Computed values

Formula	Space group	Case	Method	Remark	Result	expt.
lead zirconium oxide (PbZrO₃)	P4mm	-	LAK	-	V/N 15.1 Å³ per atom	PbZrO3 (Pbam): volume 14.27 Å³/atom (100 K, diffraction)
PtAuRuAl intermetallic	Pmmm	under 9 GPa	DFT-r2SCAN	-	density of electronic states g(E) within roughly 0.2 eV on either side of the Fermi level 0.759 states/eV per atom; mean carrier speed at the Fermi energy 4.206 10⁵ m/s	-
Ba2TiNbO6	P4/mmm	-	MACE-MPA-0 (machine-learned potential)	without LO-TO splitting	top zone-centre optical mode 463 cm^-1	-
Cu₄PdNiSn₂ intermetallic	Pmm2	-	DFT-PBEsol	-	longest Pd–neighbour distance in the first coordination sphere 2.861 Å	-
BaAuTeF	P4/nmm	-	PET-MAD-S 1.6+D3(BJ) (machine-learned potential)	-	formation energy per atom -2.10 eV/atom	-
As₂Se₃	-	ultrathin sheet, uniaxial Δa/a0 = -0.8%, with a the shortest lattice vector	DFT-PBE	-	IP 4.93 eV	-
Cd5HgS6	P3m1	-	r2SCAN+SOC	-	V/N 25.4 Å³ per atom	-
ZrPt₃S₄Se₄	P2/m	-	rVV10	-	length of lattice vector a 6.257 Å; lattice parameter b 3.708 Å; cell length c 11.21 Å; calculated density 7.156 g/cm³; ⟨dNN⟩ 2.526 Å; conventional-cell β 91.35 °	-
TaNbO5	Pm	-	PBE0@PBE	-	calculated direct gap Eg,dir 4.915 eV	-
Ni	Fm-3m	-	rSCAN	-	V/N 10.5 Å³ per atom	volume 10.94 Å³/atom (diffraction)
ordered Hg₀.₅Zn₀.₅Se	R3m	under biaxial strain of +2.4% in the (112̄0) plane	DFT (LDA)	-	energy relative to the unstrained structure 8.573 meV atom⁻¹; average in-plane stress (σxx + σyy)/2 (tensile > 0) 2.375 GPa	-
cubic perovskite KNiF3	Pm-3m	-1.2% uniaxial strain along [110]	PBE+U	-	highest spin moment of any atom 1.819 μB	unstrained KNiF3 (perovskite, Pm-3m): ordered moment 1.9 μB (for Ni, neutron diffraction)
GeSiO4	P21	-3.6% biaxial strain in the (100) plane, other dimensions held	DFT-PBE	-	energy relative to the unstrained structure 7.424 meV atom⁻¹; average in-plane stress (σxx + σyy)/2 (tensile > 0) -2.044 GPa	-
manganese cobalt oxide (Mn₇CoO₁₂)	R3̄	-	PBE+U	-	net spin moment 1.50 μB per atom	-
BiSb₃Se₂Te₄	R3m	under biaxial strain of +3% in the (0001) plane	PBE+D3(BJ)	-	length of lattice vector a 4.344 Å; cell length c 56.71 Å; calculated density 6.678 g/cm³; ⟨dNN⟩ 3.013 Å; min. Bi–1NN distance 3.058 Å; longest Bi–neighbour distance in the first coordination sphere 3.110 Å	-
titanium tantalum niobium oxide (TiTa₂NbO₈)	C2/m	-	BLYP	doubtful: it includes the strain energy of another functional's geometry	formation energy per atom -3.03 eV/atom	-
ordered Si₀.₅Ge₀.₂₅Sn₀.₂₅	P3m1	under 2 GPa	LDA+SOC	without LO-TO splitting	top zone-centre optical mode 462 cm^-1	-
Mn	Im3̄m	-	DFT-PBEsol	-	V/N 10.4 Å³ per atom	Mn (I-43m): volume 12.21 Å³/atom (298 K, diffraction)
ordered HgS₀.₆₂₅Se₀.₃₇₅	P3m1	-	Stillinger-Weber (force field)	-	V/N 26.2 Å³ per atom	-
lanthanum yttrium aluminum oxide (LaYAl₂O₆)	P4/mmm	-	MACE-MPA-0 (machine-learned potential)	-	V/N 10.7 Å³ per atom	-
ordered Ge₀.₂₅Si₀.₇₅O₂	P3	under biaxial strain of +2% in the (101̄0) plane	rigid-ion Morse (force field)	-	energy relative to the unstrained structure 8.118 meV atom⁻¹; average in-plane stress (σxx + σyy)/2 (tensile > 0) 3.664 GPa	-
PdNi₃Ge₂Si₂	Pm	+2.4% equibiaxial strain in (100), other strain components zero	DFT (LDA)	-	calculated Eg 0.00 eV	-
HgSO₄	F4̄3m	under 6 GPa	DFT-PBE	-	length of lattice vector a 8.251 Å; calculated density 3.508 g/cm³; ⟨dNN⟩ 1.569 Å; min. Hg–1NN distance 2.113 Å; longest Hg–neighbour distance in the first coordination sphere 2.113 Å; change in cell volume -8.697 %	HgSO4 (rhombic, Pmn21) at ambient pressure: density 6.47 g/cm³ (293 K)
Ti6InAlC2	P4/mmm	+2.25% shear strain between [001] and [100]	DFT-PBE	-	density of electronic states g(E) within roughly 0.2 eV on either side of the Fermi level 0.626 states/eV per atom	-